HSE06+D3(BJ) predicts that C₃H₅AuFN (space group P2₁/m, no. 11) has a computed band gap of 4.61 eV.
LDA predicts that ScInSe2 (space group P-3m1) has a lowest optical phonon at the zone centre (negative if imaginary) of 44.83 cm⁻¹.
MS0 predicts that VNi₃Se₄ (space group P-42m, no. 111) (ε_biax = -1% in the (001) plane) has a density of states within about 0.2 eV of the Fermi level of 1.004 states/eV per atom.
TM gives RbIrS₂ (space group P-3m1, no. 164) a formation energy of -0.72 eV/atom.
EAM (force field) predicts that Fe₂Pd₃Ni (space group C2/m, no. 12) has a volume of 13.3 Å³/atom.
BEEF-vdW gives WCo₂Ni (space group P4/mmm, no. 123) (uniaxial strain ε = +2.4% along [001]) a volume of 11.9 Å³/atom.
LDA gives RuPtCuAl₆ (space group P4mm, no. 99) a density of states within about 0.2 eV of the Fermi level of 0.393 states/eV per atom.
PET-MAD-S 1.6 (machine-learned potential) predicts that In₃Al₂N₄As (space group Imm2, no. 44) ((001)-plane biaxial strain: +1.6%, cell clamped out of plane) has an energy relative to the unstrained cell of 6.581 meV/atom and a mean in-plane stress, positive in tension of 4.161 GPa.
LDA gives KMoOsO₆ (space group P312, no. 149) (in the unit cell of KCrOsO₆) a magnetic moment of 0.26 μB/atom.
SevenNet-l3i5 (machine-learned potential) gives NbRu₅NiAl₅ (space group I-4m2, no. 119) an elastic constant C44 of 67.20 GPa, a Poisson's ratio (Hill average) of 0.356, a longitudinal speed of sound in a polycrystal of 6.147 km/s, a transverse speed of sound in a polycrystal of 2.904 km/s and an elastic Debye temperature of 404.6 K.
SevenNet-l3i5 (machine-learned potential) gives TiMnV₄Mo₂ (space group Pmmn, no. 59) (ε_biax = -1.6% in the (001) plane) an energy relative to the unstrained cell of 4.952 meV/atom and a mean in-plane stress, positive in tension of -3.401 GPa.
SevenNet-l3i5+D3(BJ) (machine-learned potential) gives fluorite-type SiO2 (space group Fm-3m) an energy relative to the Pa-3 structure of 708.9 meV/atom.
MVS gives SnCl₂F (space group I4/mmm, no. 139) (P = 6 GPa) a hole mass (harmonic mean over directions) of 0.446 m_e.
WC gives ScPt5As (space group P4/mmm) a density of states within about 0.2 eV of the Fermi level of 0.243 states/eV per atom.
r²SCAN predicts that BaMnNiP2 (space group I-4m2) (+3% shear strain between [001] and [100]) has a density of states within about 0.2 eV of the Fermi level of 0.406 states/eV per atom, an energy relative to the unstrained cell of 2.693 meV/atom and a shear stress of 1.579 GPa.
r²SCAN gives CaRuFeGe₂ (space group I-4m2, no. 119) a density of states within about 0.2 eV of the Fermi level of 0.382 states/eV per atom, a spin polarisation near the Fermi level of -6.11 % and a largest spin moment on one atom of 2.632 μB.
vdW-DF2 gives IrCo₂Ni₂ (space group C2/m, no. 12) a magnetic moment of 0.99 μB/atom.
LDA gives GeH₄ (space group I-43m, no. 217) (P = 1 GPa) a computed smallest direct gap of 5.527 eV.
r²SCAN gives Ba₂Zn₇In (space group P-4m2, no. 115) a formation energy of -0.24 eV/atom.
r2SCAN+D3(BJ) gives C₇H₃F₂N (space group P2₁/m, no. 11) (P = 6 GPa) an electron effective mass of 3.56 m_e.
r²SCAN predicts that Ta₂Mo₃ (space group C2/m, no. 12) has a mean distance from the Ta site to its 14 nearest neighbours of 2.975 Å.
r²SCAN predicts that Pb₆CdSnSe₈ (space group P2/m, no. 10) (remark: doubtful) has a hole mass (harmonic mean over directions) of 0.101 m_e.
r²SCAN gives ε-Ti₂N (ε_biax = -2.4% in the (100) plane) a volume of 12.0 Å³/atom. In experiments on unstrained Ti2N (P42/mnm), the volume is 12.37 Å³/atom (diffraction).
PBEsol gives VC (space group P-6m2) a longitudinal speed of sound in a polycrystal of 9.234 km/s, a transverse speed of sound in a polycrystal of 5.090 km/s and an elastic Debye temperature of 810.5 K.